DFT results

Formula	Space group	Theory	Double refraction	Refractive index	experiment
orthorhombic K2AgAs	Cmcm	r²SCAN, of the electrons alone, at long wavelengths	0.573	2.504	-
KBOF2	P21/c	r²SCAN, of the electrons alone, at long wavelengths	0.010	1.424	-
SnO2	Pnma	r²SCAN, of the electrons alone	0.190	1.962	SnO2 (P42/mnm): refractive index = 2.1; SnO2 (cassiterite, P42/mnm): size of the birefringence = 0.098 (at 589 nm)
TlPbAcCl6	Imm2	r²SCAN, of the electrons alone, at long wavelengths	0.007	1.913	-
orthorhombic NaBF4	-	r²SCAN, of the electrons alone, at long wavelengths	0.007	1.331	refractive index = 1.301 (at 589 nm, least principal value, optical mineralogy)
monoclinic InTeI	P21/c	r²SCAN, of the electrons alone, at long wavelengths	0.415	2.504	-
orthorhombic La2SiO4Se	Pbcm	HSE06, of the electrons alone, at long wavelengths	0.013	2.149	-
orthorhombic ScOBr	Pmmn	r²SCAN, of the electrons alone, at long wavelengths	0.214	1.955	-
monoclinic Li2Si4O9	P2	r²SCAN, of the electrons alone, at long wavelengths	0.030	1.457	-
tetragonal K3V(O2)4	I-42m	r²SCAN, of the electrons alone, at long wavelengths	0.029	1.689	-
monoclinic Hg2Ge2O5	C2	HSE06, of the electrons alone, at long wavelengths	0.374	1.796	-
hexagonal KCuTe	P63/mmc	r²SCAN, of the electrons alone, at long wavelengths	0.806	2.555	-
orthorhombic TlCuThSe3	Cmcm	r²SCAN, of the electrons alone, at long wavelengths	0.264	2.780	-
monoclinic AgC2O2	C2/m	r²SCAN, of the electrons alone	0.517	2.086	-
tetragonal LiPaP2	I41/amd	r²SCAN, of the electrons alone, at long wavelengths	0.446	3.804	-
monoclinic ordered LiI0.4Br0.6	C2/m	r²SCAN, of the electrons alone	0.012	1.868	-